Calculated properties

Within WC, PdMn2Cr [Fm-3m] is found to have a net moment of 2.50 μB per atom. ordered Ge0.625Si0.375 [Pm] was studied in PBEsol, where its volume equals 21.6 Å³ per atom. CdPSeS2 [C2/m] was studied in r²SCAN+D4, where its energy of formation equals -0.54 eV per atom. Within PBEsol, ZnCaO2 [P3121] is found to have a lowest optical phonon at the zone centre (negative if imaginary) of 31.27 cm⁻¹, a mean electronic relative permittivity of 3.987, a long-wavelength refractive index (mean over directions) of 1.997 and a birefringence (extraordinary less ordinary index) of 0.009. Within SCAN+rVV10, WTiN2 [Pmm2] is found to have a volume of 9.8 Å³ per atom. Within RPA@r²SCAN, Au3Li3H4F2 [Cm] (remark: doubtful: the cell and its end members may not have kept one structure) is found to have an energy of mixing from LiAuH2 and LiAuF2 in the R-3m structure of -61.50 meV/atom. orthorhombic chromium monoboride (shear strain of +0.75% between the [001] and [010] directions) was studied in SCAN, where its density of states within about 0.2 eV of the Fermi level equals 0.595 states/eV per atom, its mean Fermi velocity equals 3.630 10⁵ m/s, its energy relative to the unstrained cell equals 0.328 meV/atom and its shear stress equals 1.740 GPa. Within LDA, ordered Sc0.125Ga0.375Al0.5N [P3m1] is found to have a mean electron mass of 0.95 electron masses. Within HSE06, Fe3Ru3Zr2HfSi3 [Imm2] is found to have a mean distance from Hf to its 8 nearest neighbours of 2.608 Å. rock-salt RbH [Fm-3m] was studied in r²SCAN, where its bulk modulus equals 12 GPa. When it is measured, the bulk modulus is 10 GPa (powder, high-pressure X-ray diffraction). Within OFR2, ZrAsSe [C2/m] is found to have a density of states within about 0.4 eV of the Fermi level of 0.206 states/eV per atom. Within PBEsol, PbTa2 [I4/mmm] ((110) plane strained biaxially by -3.6%, remaining dimensions unchanged) (remark: without LO-TO splitting) is found to have a top optical phonon of 187 cm⁻¹. Within B3LYP, gallium monochloride (GaCl) [C2/m] is found to have a computed band gap of 1.68 eV. Within HSE12s, ordered ZnS0.8Te0.2 [P3m1] (under uniaxial strain of -3% in the [1-100] direction, other dimensions fixed) is found to have a computed band gap of 0.97 eV. Within HSE06+D3, GaBrI2 [C2/m] (at 4.5 GPa) is found to have a lowest optical phonon at the zone centre (negative if imaginary) of 25.04 cm⁻¹. ScRhZn2 [I4/mmm] was studied in r²SCAN-L, where its energy of formation equals -0.57 eV per atom.